At the WC level, Nb2CuC MAX phase shows a density of states within about 0.2 eV of the Fermi level of 0.730 states/eV per atom.

According to LAK, Zr2S3Te in P3m1 (+1% biaxial strain in the (0001) plane) has a density of states within about 0.2 eV of the Fermi level of 0.187 states/eV per atom.

According to HSE06 hybrid DFT, the Mg-Ni-Ga compound Mg4NiGa in I422 has a density of states within about 0.2 eV of the Fermi level of 0.280 states/eV per atom, a shear modulus (Hill average) of 19.38 GPa, a Young's modulus (Hill average) of 52.45 GPa, an elastic constant C11 of 73.17 GPa, an elastic constant C12 of 69.09 GPa and an elastic constant C13 of 33.70 GPa.

According to r2SCAN meta-GGA, the Zr-V-In compound Zr2VIn in P4/mmm has a density of states within about 0.2 eV of the Fermi level of 1.117 states/eV per atom, a mean Fermi velocity of 2.675 10⁵ m/s, a Drude plasma energy (mean over directions) of 3.501 eV, a Drude plasma energy (in the basal plane) of 4.065 eV, a Drude plasma energy (along c) of 1.929 eV and a resistivity times mean free path, ρλ (mean over directions) of 12.67 10⁻¹⁶ Ω m².

According to MS-PBEl, BaCu4As2 (barium copper arsenide) in Cmmm has a density of states within about 0.2 eV of the Fermi level of 0.371 states/eV per atom.

According to HSE06 hybrid DFT, half-Heusler MgCuSb in F-43m has a density of states within about 0.2 eV of the Fermi level of 0.091 states/eV per atom.

At the DFT (PBEsol) level, MoGeSi in C2/c shows a density of states within about 0.2 eV of the Fermi level of 0.297 states/eV per atom, a shear modulus (Hill average) of 101.4 GPa, a Young's modulus (Hill average) of 258.9 GPa, a Drude plasma energy (mean over directions) of 2.490 eV, a resistivity times mean free path, ρλ (mean over directions) of 31.26 10⁻¹⁶ Ω m² and a Poisson's ratio (Hill average) of 0.277.

At the HSE06 hybrid DFT level, the Ti-Al compound Ti5Al2 in C2/m shows a density of states within about 0.2 eV of the Fermi level of 0.591 states/eV per atom, a shear modulus (Hill average) of 67.38 GPa, a Young's modulus (Hill average) of 170.9 GPa, a Poisson's ratio (Hill average) of 0.269, a longitudinal speed of sound in a polycrystal of 7.110 km/s and a transverse speed of sound in a polycrystal of 3.999 km/s.

According to OFR2, the Ba-Pd-Zn compound BaPdZn2 in R-3m (+3.6% biaxial strain parallel to (0001)) has a density of states within about 0.2 eV of the Fermi level of 0.532 states/eV per atom, a mean Fermi velocity of 5.346 10⁵ m/s, an energy relative to the unstrained cell of 26.91 meV/atom and a mean in-plane stress, positive in tension of 4.899 GPa.

According to DFT (PBEsol), Hg2SnGeAs4 in I-42m has a density of states within about 0.2 eV of the Fermi level of 0.147 states/eV per atom.

According to DFT (PBEsol), Cd4S3Se in I4/mmm has a density of states within about 0.2 eV of the Fermi level of 0.166 states/eV per atom.

At the HSE06 hybrid DFT level, the Ca-Li-Y-In compound CaLiYIn in F-43m shows a density of states within about 0.2 eV of the Fermi level of 0.503 states/eV per atom, a mean Fermi velocity of 4.561 10⁵ m/s, a shear modulus (Hill average) of 29.24 GPa, a Young's modulus (Hill average) of 70.37 GPa, an elastic constant C11 of 64.43 GPa and an elastic constant C12 of 27.08 GPa.

According to LDA (VWN), the V-Au compound VAu4 in I4/mmm (+3% biaxial (001) strain at constant perpendicular cell length) has a density of states within about 0.2 eV of the Fermi level of 0.709 states/eV per atom.

According to DFT-LDA, Sn2NbTe2 (tin niobium telluride) in I4/mmm has a density of states within about 0.2 eV of the Fermi level of 0.579 states/eV per atom.

At the DFT (PBEsol) level, the Y-Pd-Sn compound YPdSn in P-62m (lattice parameters set to LaPdSn values) shows a density of states within about 0.2 eV of the Fermi level of 0.429 states/eV per atom.

At the DFT (PBEsol) level, the Zn-Pt-In compound ZnPt2In in Cmcm shows a density of states within about 0.2 eV of the Fermi level of 0.252 states/eV per atom.

At the AM05 level, Ba2Al3Si (barium aluminum silicide) in P-6m2 shows a density of states within about 0.2 eV of the Fermi level of 0.697 states/eV per atom.

At the HSE06 hybrid DFT level, MoNi4 in I4/m shows a density of states within about 0.2 eV of the Fermi level of 0.619 states/eV per atom.

According to PBEsol+SOC, NbSiAs in P4/nmm has a density of states within about 0.2 eV of the Fermi level of 0.203 states/eV per atom.

At the DFT (PBEsol) level, the Al-Hf-Ir compound AlHfIr2 in Fm-3m shows a density of states within about 0.2 eV of the Fermi level of 0.893 states/eV per atom, a mean Fermi velocity of 3.083 10⁵ m/s, a Drude plasma energy (mean over directions) of 4.749 eV and a resistivity times mean free path, ρλ (mean over directions) of 8.149 10⁻¹⁶ Ω m².

According to DFT (PBEsol), Au2SnSb in R3m has a density of states within about 0.2 eV of the Fermi level of 0.447 states/eV per atom, a mean Fermi velocity of 9.695 10⁵ m/s, a shear modulus (Hill average) of 14.21 GPa, a Young's modulus (Hill average) of 40.46 GPa, an elastic constant C11 of 99.03 GPa and an elastic constant C12 of 80.00 GPa.

According to r2SCAN meta-GGA, elemental lithium (Li) in Im-3m (uniaxially strained by +1.2% along [001]) has a density of states within about 0.2 eV of the Fermi level of 0.438 states/eV per atom, a mean Fermi velocity of 9.302 10⁵ m/s, a Drude plasma energy (mean over directions) of 6.968 eV, a Drude plasma energy (in the basal plane) of 6.972 eV, a Drude plasma energy (along c) of 6.960 eV and a resistivity times mean free path, ρλ (mean over directions) of 9.644 10⁻¹⁶ Ω m². In the lab, unstrained Li (Im-3m) shows a plasma energy of 6.4 eV (Drude fit to optical data) and a plasma energy of 6.4 eV (by fitting optical data).

According to DFT (PBEsol), the Pd-Au-Sn compound PdAu2Sn4 in R-3m (uniaxial strain ∥ [0001]: +3%, transverse dimensions constant) has a density of states within about 0.2 eV of the Fermi level of 0.422 states/eV per atom, an energy relative to the unstrained cell of 7.067 meV/atom and a uniaxial stress, positive in tension of 3.226 GPa.

According to MS2, LaPdGaZn in R3m has a density of states within about 0.2 eV of the Fermi level of 0.827 states/eV per atom and a mean Fermi velocity of 4.041 10⁵ m/s.

According to HISS+SOC, the Ti-Mo compound TiMo7 in P4/mmm has a density of states within about 0.2 eV of the Fermi level of 0.356 states/eV per atom.

At the HSE06 hybrid DFT level, LaPdTe in P-6m2 shows a density of states within about 0.2 eV of the Fermi level of 0.647 states/eV per atom, a mean Fermi velocity of 4.038 10⁵ m/s, a shear modulus (Hill average) of 40.49 GPa, a Young's modulus (Hill average) of 104.5 GPa, an elastic constant C11 of 159.7 GPa and an elastic constant C12 of 86.82 GPa.

At the HSE06 hybrid DFT level, Ti2CGe MAX phase in P63/mmc shows a density of states within about 0.2 eV of the Fermi level of 0.286 states/eV per atom.

At the DFT-LDA level, the Sc-Zn-Ni-In compound ScZnNiIn in F-43m shows a density of states within about 0.2 eV of the Fermi level of 0.476 states/eV per atom and a mean Fermi velocity of 4.486 10⁵ m/s.

At the SOGGA level, the Pt-Pd compound PtPd in I41/amd shows a density of states within about 0.2 eV of the Fermi level of 1.885 states/eV per atom, a mean Fermi velocity of 2.953 10⁵ m/s, a Drude plasma energy (mean over directions) of 6.697 eV, a Drude plasma energy (in the basal plane) of 7.027 eV, a Drude plasma energy (along c) of 5.981 eV and a resistivity times mean free path, ρλ (mean over directions) of 4.355 10⁻¹⁶ Ω m².

At the r2SCAN meta-GGA level, niobium-three-tin (Nb3Sn) in Pm-3n (lattice parameters set to Mo3Sn values) shows a density of states within about 0.2 eV of the Fermi level of 1.256 states/eV per atom.

According to HSE06+D3(BJ), TiWS2Se2 in P-3m1 (external pressure of 6 GPa) has a density of states within about 0.2 eV of the Fermi level of 0.242 states/eV per atom.

According to DFT (PBEsol), LiAuAs2 in C2/m (on the lattice of LiAuP2) has a density of states within about 0.2 eV of the Fermi level of 0.142 states/eV per atom and a mean Fermi velocity of 5.627 10⁵ m/s.